HLE17 gives silicon dioxide (SiO₂) (space group Cc) (+1.5% [010]/[001] shear strain) a theoretical E_g of 6.99 eV. Experiment gives unstrained SiO2 (phase not stated) a band gap of 9.0 eV (300 K).

mBJ+SOC gives Al1 Ir1 Mg1 Ti1 (space group F4̄3m) a theoretical E_g of 0.95 eV.

HSE06 predicts that Sr4SnGeO8 (space group Cmmm) has a theoretical E_g of 4.46 eV.

r²SCAN-L gives Ca2 Fe1 O6 Pb1 (space group I4/m) (remark: not the ground state) a theoretical E_g of 0.00 eV.

HSE06 predicts that C3 Mo1 Ta1 Ti1 (space group P3m1) (8 GPa) has a theoretical E_g of 0.00 eV.

PBEsol predicts that Ge3 Hf1 Nb2 Si3 (space group C2) has a theoretical E_g of 0.00 eV.

MS2 gives CsCl-type iron monosilicide a theoretical E_g of 0.00 eV. Measurements on FeSi (cubic, P213) find a band gap of 0.06 eV (approximate, below 100 K; gap closes at higher temperature).

HSE06 gives Lu1 O6 Sb1 Zr1 (space group P312) a theoretical E_g of 4.80 eV.

optB88-vdW predicts that C₂H₆Mg (space group P2₁/c) has a theoretical E_g of 3.67 eV.

LDA predicts that F6 N1 Nb1 O2 (space group C2/m) (0.5 GPa) has a theoretical E_g of 3.73 eV.

HSE06 gives M'-yttrium tantalate (space group P2/c) (+3.6% [010]/[001] shear strain) a theoretical E_g of 5.76 eV. In the lab, YTaO4 (P2/c) shows an optical gap of 5.1 eV (at an unstated temperature, from absorption and luminescence, on a powder).

HSE06 gives Zr2As2Te (space group Immm) a theoretical E_g of 0.00 eV.

HSE06 gives NbSn2PtTe7Se (space group Pm) (-1.5% uniaxial strain along [001]) a theoretical E_g of 0.00 eV.

PBEsol0 gives Br5 I1 Mg2 Mn1 (space group Cm) (opposite spins on successive (110) layers) a theoretical E_g of 5.33 eV.

SG4 predicts that NiAg5 (space group Cmmm) (on the lattice of PdAg5) has a theoretical E_g of 0.00 eV.

r²SCAN+rVV10 predicts that Ni4 Ti3 (space group I4/mmm) has a theoretical E_g of 0.00 eV.